Simulation summary

1. WPt8 in I4/mmm: r²SCAN-L calculated band gap 0.00 eV
2. trigonal ZrTi2N3 in No. 164, carbon on the nitrogen site (C_N) (site 2 of 4), 1 out of 24: r²SCAN+D3(BJ)-ATM (remark: doubtful: it includes the strain energy of another functional's geometry) ΔE_sub 1.61 eV
3. triclinic Hf4CN2 in No. 1: HSE06 hybrid DFT N(E) within ~0.4 eV of EF 0.233 states/eV per atom
4. rhombohedral MgIn8Bi6 in No. 148, neutral vacant indium site (Va_In) (11-fold site), 30 atoms per supercell, pure elements as reference: BEEF-vdW (remark: doubtful: it includes the strain energy of another functional's geometry) formation enthalpy 0.00 eV
5. triclinic Ga2Al2N3As in No. 1, neutral antisite aluminum on the arsenic sublattice (Al_As) (next to 1 Al and 3 Ga), 32-atom host supercell: r²SCAN+SOC N(E) within ~0.4 eV of EF 0.104 states/eV per atom
6. triclinic SnGeSi2O8 in No. 1: DFT-LDA (remark: doubtful: it includes the strain energy of another functional's geometry) heat of formation -2.33 eV/atom
7. orthorhombic BeCdSe2 in No. 31, (100) face, film thickness 7.8 Å: WC (remark: doubtful: it includes the strain energy of another functional's geometry) surface energy 0.47 J/m^2
8. rhombohedral SrIrRh2Ga4 in No. 166, barium on the strontium site (Ba_Sr), 1 out of 4: DFT-LDA N(E) within ~0.4 eV of EF 0.408 states/eV per atom
9. A15 Mo3Ge in Pm-3n, Al substituting for Mo, 1 in 24: GAM N(E) within ~0.4 eV of EF 0.522 states/eV per atom
10. Bi2InSbSTe5 in Pm: PET-OMAD-S+D3(BJ) (machine-learned potential) Voigt–Reuss–Hill shear modulus 18.63 GPa, Young's modulus (Voigt–Reuss–Hill average) 49.08 GPa, max. Γ phonon freq. (computed cell) 187.0 cm⁻¹, νH 0.318
11. rhombohedral Sc3Ni8In in No. 160, neutral antisite nickel on the scandium sublattice (Ni_Sc) (next to 12 Ni and 4 Sc), 36-atom host supercell: SG4 (remark: doubtful: the average over energy may be far from the value at the Fermi level itself, and can even change the other way) N(E) within ~0.4 eV of EF 0.872 states/eV per atom
12. Cs2NaScH6, (110)-oriented slab, thickness ~9 Å, Br replacing the outermost H atoms: optB88-vdW conduction band minimum below the vacuum level 3.86 eV
13. cubic TaNbMoCr in No. 216, silver on the molybdenum site (Ag_Mo), 1 out of 8: DFT (PBEsol) N(E) within ~0.4 eV of EF 0.857 states/eV per atom
14. In2Al3P5 in R3m, (11-20) surface, 8.0 Å film: r2SCAN meta-GGA ionization potential (IP) 5.79 eV
15. monoclinic Ca3Cu3Zn8 in No. 12: HSE06 hybrid DFT N(E) within ~0.4 eV of EF 0.350 states/eV per atom
16. orthorhombic Fr2CrSe2 in No. 72, bismuth on the chromium site (Bi_Cr), 1 out of 6: HSE06 hybrid DFT total magnetization of the cell 21 μB, largest local magnetic moment (spin contribution) 3.893 μB
17. orthorhombic Co3PdFe in No. 63: DFT (PBEsol) V/N 11.6 Å³/atom
18. CsCo2Se2 in I4/mmm, Zn substituting for Co, 25% Zn: vdW-DF N(E) within ~0.4 eV of EF 0.632 states/eV per atom, degree of spin polarisation around EF -79.46 %, total magnetization of the cell 6.995 μB, largest local magnetic moment (spin contribution) 1.998 μB
19. rhombohedral Co2Pd2Ni in No. 160, (11-20) face, film thickness 3.9 Å: PBEsol+DMFT largest paramagnetic-state d-shell local moment at long times 1.705 μB, maximum instantaneous local moment of a d shell 1.939 μB, mass enhancement factor 4.040
20. NdOBr in P4/nmm: MVS total magnetic moment per atom 1.00 μB per atom
21. HMnCl3, freestanding sheet: HSE12 conduction band minimum below the vacuum level 2.34 eV
22. tetragonal ScZr2ZnN in No. 123, neutral oxygen interstitial (O_i), 30 atoms per supercell, pure elements as reference: DFT-LDA (remark: doubtful: it includes the strain energy of another functional's geometry) formation enthalpy -4.99 eV
23. orthorhombic Cd2ZnSSe2 in No. 36, copper on the zinc site (Cu_Zn), 1 out of 6: HSE06 hybrid DFT (remark: doubtful: it includes the strain energy of another functional's geometry) ΔE_sub 2.02 eV
24. orthorhombic InRhO3 in No. 62, (001) face, film thickness 10.5 Å: HSE06 hybrid DFT surface energy 1.57 J/m^2
25. CaSn2S5 in Pmmn, neutral Ca vacancy, 32-atom cell: r²SCAN+D3(BJ) total magnetization of the cell 2 μB, largest local magnetic moment (spin contribution) 0.355 μB
26. D022 TiAl3 in No. 139: DFT-LDA N(E) within ~0.4 eV of EF 0.460 states/eV per atom
27. tetragonal HoPd2Si2 in No. 139, (100) face, film thickness 4.1 Å: r2SCAN meta-GGA (remark: doubtful: the cell isn't fully relaxed) total magnetic moment per atom 0.72 μB per atom
28. tetragonal MgSc3Au2 in No. 123, (110) face, film thickness 9.7 Å: optB88-vdW work function Φ 3.99 eV
29. ScGa4AlN6 in P3m1, neutral N vacancy (site 4 of 6), 36-atom cell, from the pure elements: HSE06 hybrid DFT formation enthalpy 3.69 eV
30. L12 AgCu3 in No. 221: DFT (PBEsol) V/N 12.8 Å³/atom
31. C54-TiSi2: optB88-vdW (remark: doubtful: it includes the strain energy of another functional's geometry) heat of formation -0.41 eV/atom; vs observed: formation enthalpy -171 kJ/mol (solute-solvent drop calorimetry)
32. monoclinic SrMgAg2Zn in No. 5: DFT (PBEsol) a-axis length 6.021 Å, b lattice parameter 12.27 Å, lattice parameter c 4.180 Å, D_calc 5.862 g/cm3, nearest-neighbor distance averaged over all atoms 2.785 Å, mean Ag–neighbor distance (5 nearest neighbors) 2.792 Å